Simulation summary

LiPd2FeO4 (No. 129) | DFT (r2SCAN) | largest single-site spin moment (m_max) 3.940 μB
Rb6TiVO7 (Pc) | PBE+U | unit cell dimension a 6.947 Å | unit cell dimension b 9.657 Å | cell parameter along the c axis 11.88 Å | interaxial angle β in the conventional cell 124.0 deg
Ta2TiC3 (C2/m), -1.5% uniaxial strain along [100] | DFT (PBEsol) | cell volume per atom 10.5 Å^3/atom
WMoS4, sheet, +2% biaxial strain in its plane | HSE06@PBE | calculated electronic band gap 1.83 eV
SiO2 (P3221), at 9 GPa | DFT (PBE) | unit cell dimension a 4.696 Å | cell parameter along the c axis 5.280 Å | volumetric mass density 2.968 g cm⁻³ | mean nearest-neighbor separation 1.616 Å [measured: SiO2 (quartz (low, below 573 C), P3121) at ambient pressure: a = 4.913, c = 5.404 Å; SiO2 (α-quartz (low quartz), P3121) at ambient pressure: density 2.65 g/cm³]
W3MoS8 (No. 187), -1.2% uniaxial strain parallel to [0001] | PBE+D3(BJ) | unit cell dimension a 3.155 Å | cell parameter along the c axis 23.94 Å | volumetric mass density 7.275 g cm⁻³ | mean nearest-neighbor separation 2.404 Å | distance from tungsten to the closest atom in its first coordination shell 2.406 Å | longest W bond length in the first coordination shell 2.406 Å
Fe6GaSn (P4/mmm), +0.75% shear strain between [100] and [001] | DFT (PBEsol) | average DOS within approximately ±0.2 eV of the Fermi level 0.533 states/eV per atom | spin polarisation of the electronic states near the Fermi level -66.86 % | largest single-site spin moment (m_max) 2.320 μB | energy relative to the unstrained structure 0.275 meV atom⁻¹ | shearing stress 0.942 GPa
Sn2Si3Ge5 (No. 119) | MACE-MPA-0 (machine-learned potential) | E_form 0.07 eV per atom
wurtzite CuCl (No. 186), -1.6% uniaxial strain parallel to [1-100] | revPBE | hole effective mass m_h* harmonically averaged over directions 1.417 mₑ | energy relative to the unstrained structure 0.414 meV atom⁻¹ | longitudinal stress in uniaxial tension (+) or compression (−) -0.366 GPa [measured: unstrained CuCl (F-43m): hole mass 2 m_e (experimental value from a literature table)]
CoNiGeSi (No. 11) | DFT (PBE) | cell volume per atom 12.8 Å^3/atom
ZrPtS4 (No. 10) | PBE+D3(BJ) | unit cell dimension a 5.626 Å | unit cell dimension b 3.608 Å | cell parameter along the c axis 5.826 Å | volumetric mass density 5.829 g cm⁻³ | mean nearest-neighbor separation 2.449 Å | interaxial angle β in the conventional cell 92.91 deg
Mo2AsP (No. 187), lattice parameters set to Ta2AsP values | DFT (PBEsol) | average DOS within approximately ±0.2 eV of the Fermi level 0.489 states/eV per atom | mean Fermi speed 5.231 10⁵ m/s | ħω_p (directional average) 4.932 eV | bare in-plane plasma frequency ω_p,ab 4.541 eV | c-axis unscreened plasma energy 5.632 eV | ρ × λ (directional average) 11.77 10⁻¹⁶ Ω m²
zinc-blende AlN | GW (G0W0 from PBE) | calculated electronic band gap 4.77 eV [measured: band gap 5.4 eV (zincblende, 298 K)]
MnFeGe2 (No. 4), +1.6% uniaxial strain parallel to [100] | DFT (r2SCAN) | calculated electronic band gap 0.00 eV
TaNbN2 (No. 25), under biaxial strain of +3% in the (001) plane, other dimensions fixed | DFT (PBEsol) | energy relative to the unstrained structure 48.87 meV atom⁻¹ | direction-averaged in-plane stress σ_ip (positive for tension) 23.18 GPa
BiFeO3 (P4mm), +1.6% biaxial strain in the (001) plane | rev-vdW-DF2 | net magnetic moment μ 0.00 μB per atom [measured: BiFeO3 (perovskite): saturation moment per atom 0.01 μB (in a saturating field, 5 K, weak ferromagnetism of canted antiferromagnet, epitaxial film, SQUID magnetometry)]
lacunar spinel Mo4GaSe8, biaxially strained by +1.6% in the (001) plane | HSE03 | largest single-site spin moment (m_max) 0.255 μB
Sr2ZrRuO6 (No. 87) | SevenNet-0 (machine-learned potential) | lowest ω_opt(Γ) (< 0 if imaginary) -64.97 cm⁻¹
DyFe4Zn8 (Fmmm) | DFT (PBE) | cell volume per atom 14.8 Å^3/atom
cubic CsPbI3 | SevenNet-0+D3(BJ) (machine-learned potential) | cell volume per atom 50.0 Å^3/atom [measured: CsPbI3 (Pnma): volume 47.46 Å³/atom (295 K, diffraction)]
AlVN2H (No. 187) | PET-OMat-S (machine-learned potential) | lowest ω_opt(Γ) (< 0 if imaginary) 135.3 cm⁻¹
Li2ScYS4 (No. 12) | DFT-LDA | hole effective mass m_h* harmonically averaged over directions 0.770 mₑ
Ga4PAs3 (No. 25), lattice parameters set to Al4PAs3 values | hybrid DFT (HSE06) | calculated lowest direct bandgap 1.409 eV [measured: Ga4PAs3 (alloy, F-43m): band gap 1.72 eV (film, photoluminescence)]
Sr2NCl (R-3m), -3% biaxial strain in the (0001) plane | PET-MAD-S 1.6 (machine-learned potential) | lowest ω_opt(Γ) (< 0 if imaginary) 111.8 cm⁻¹